Calculated properties

With PBEsol, we obtain for the (110) surface of ThSi2-type YSi2 (I41/amd) (11.1 Å film) a density of states within about 0.2 eV of the Fermi level of 0.479 states/eV per atom.
With r²SCAN, we obtain for SrCd<sub>2</sub> (Imma, #74) a lattice constant a of 5.090 Å, a lattice constant b of 8.094 Å, a lattice constant c of 8.448 Å, a density of 5.963 g/cm³, a mean distance to the nearest neighbour of 3.110 Å and a shortest distance between two atoms of 2.926 Å. Experiment gives it a = 5.046, b = 8.008, c = 8.451 Å (diffraction, on the paper's own axes).